PBEsol run on rhombohedral LaAlO3 (space group R-3c), at 3 GPa finished: elastic tensor component C13 = 107.4 GPa, elastic tensor component C33 = 429.3 GPa; vs experiment: LaAlO3 (R-3c) at ambient pressure: C13 = 93 GPa (Brillouin scattering and ultrasound), C33 = 411 GPa (Brillouin scattering and ultrasound)
r2SCAN run on tetragonal rutile SnO2, [001] axis strained by +1%, remaining dimensions unchanged finished: calculated energy gap = 1.53 eV; vs experiment: unstrained SnO2 (rutile, P42/mnm): band gap = 3.5 eV
PBEsol run on zinc-blende ZnS (space group F-43m), at 6 GPa finished: unit cell dimension a = 5.243 Å, calculated density = 4.490 g/cm³, nearest-neighbor distance averaged over all atoms = 2.270 Å, shortest S–neighbor distance in the first coordination shell = 2.270 Å, d_max from S to its first coordination shell = 2.270 Å, volumetric change = -6.336 %; vs experiment: ZnS (cubic (c-ZnS), F-43m) at ambient pressure: a = 5.41 Å; ZnS (β, F-43m) at ambient pressure: density = 4.09 g/cm³ (300 K)
r2SCAN run on Cu3Au-type PtCu3, biaxial ε_∥ = +0.75%, (111) plane finished: calculated energy gap = 0.00 eV; vs experiment: unstrained PtCu3 (ordered L1_2, Pm-3m): band gap = 0 eV (metallic, no gap)
SevenNet-l3i5+D3(BJ) (machine-learned potential) run on ZnSiN2 (space group R3m, #160), biaxial ε_∥ = -1.5%, (0001) plane finished: V/N = 10.2 Å3/atom
HSE06 run on cubic BAs finished: calculated energy gap = 1.91 eV; vs experiment: band gap = 1.82 eV (cubic (zinc blende), single crystal, 300 K, UV-visible absorption)
r2SCAN run on SnSi3 (space group P3m1, #156), in the unit cell of GeSi3 finished: nearest-neighbor distance averaged over all atoms = 2.325 Å, ⟨d⟩ from the Sn site to its 4 NNs = 2.451 Å
GW (G0W0 from PBE) run on cubic Rb2S finished: calculated energy gap = 3.62 eV